crystal	symmetry	case	functional	remark	volume [A^3/atom]	measured
BaCaMnO$_{4}$	I4mm	under uniaxial strain of +0.5% in the [001] direction	r2SCAN	-	13.3	-
Mo$_{2}$ReSSe$_{5}$	Cm	-	r²SCAN+D3(BJ)	-	19.8	-
Ne	Fm$\bar{3}$m	at p = 4 GPa	r²SCAN+D3(BJ)	doubtful: two programs disagree under rVV10	12.7	-
TaMo$_{4}$Se$_{10}$	P1	at p = 1.5 GPa	GFN1-xTB (tight binding)	-	18.9	-
NiPd2Fe	P4/mmm	+1% biaxial strain in the (001) plane	MACE-MPA-0 (machine-learned potential)	-	13.7	-
B8 MgTe	-	under uniaxial strain of -0.5% in the [1$\bar{1}$00] direction	PBEsol	-	25.7	unstrained MgTe (P63mc): volume 32.42 Å³/atom (diffraction)
Ta$_{4}$Cr$_{3}$C$_{7}$	R3	parallel (FM) spin order	r2SCAN	doubtful	10.5	-
Pr$_{2}$Zr$_{2}$O$_{5}$S$_{2}$	I4/mmm	at p = 2.5 GPa	PET-OMat-S+D3(BJ) (machine-learned potential)	-	17.2	-
Y$_{5}$Sc$_{3}$As$_{2}$P$_{6}$	R$\bar{3}$m	-	PBEsol	-	21.0	-
Ba$_{2}$Ag$_{4}$In$_{3}$Ga	P$\bar{4}$m2	-	PBEsol	-	25.2	-
L21 CrNi$_{2}$Al	-	-	PBEsol	-	11.7	-
Ag$_{2}$NiGeSe$_{4}$	I$\bar{4}$	NSP calculation	PBEsol	-	22.9	-
Ta$_{2}$Ga	I4/mmm	-	vdW-DF	-	17.9	-
Sn2ZrPbO6	P4mm	at 5 GPa	HSE06	-	13.6	-
In$_{2}$Ga$_{5}$As$_{5}$Sb$_{2}$	R3m	at p = 2 GPa	SevenNet-0 (machine-learned potential)	-	26.2	-
rocksalt LaN	Fm$\bar{3}$m	-	r2SCAN	-	18.7	volume 18.50 Å³/atom (diffraction)
In$_{2}$AlGaS$_{4}$	C2	C2-ordered, unlike-pair fraction 33%	PBEsol	-	23.1	-
CdSnBi2	Fm-3m	at 3 GPa	PBEsol	-	26.2	-
CuGaF$_{4}$	P$\bar{4}$3m	at p = 4 GPa	PBEsol	-	13.6	-
NbAu	P4/mmm	+2% (001) biaxial strain	LDA	-	16.8	-
CrNi3	R-3m	-	PBEsol	-	10.6	-
Cu$_{5}$Al$_{4}$	I4/mmm	under uniaxial strain of -2% in the [100] direction	MACE-MPA-0 (machine-learned potential)	-	13.2	-
WCo$_{2}$Zn	P4/mmm	-	LDA	-	11.7	-
RbAuF$_{4}$	P4/mmm	at p = 2.5 GPa	MS0	-	18.4	RbAuF4 (I4/mcm) at ambient pressure: volume 18.86 Å³/atom (diffraction)
NbCo$_{2}$Si	Fm$\bar{3}$m	-	PBEsol	-	12.2	-
CaPbTl$_{2}$Se$_{2}$I$_{2}$	R3m	-	r²SCAN+rVV10	-	34.3	-
In$_{2}$AlSe$_{4}$	I$\bar{4}$	-0.75% (001) biaxial strain	PBEsol	-	28.2	-
Sc$_{2}$V$_{2}$AsP$_{3}$O$_{16}$	Cm	NSP calculation	r2SCAN	-	11.3	-
Ag$_{3}$Cu$_{2}$NiSn$_{2}$	R3m	at p = 4 GPa	PBEsol	-	15.4	-
Ru$_{7}$Co	Fm$\bar{3}$m	-	GFN1-xTB (tight binding)	-	13.6	-
TiS2	R-3m	at 1 GPa	LDA	-	18.8	TiS2 (C2/m) at ambient pressure: volume 39.12 Å³/atom (diffraction)
MgCd3SeTe3	Cm	-	HSE06	-	33.2	-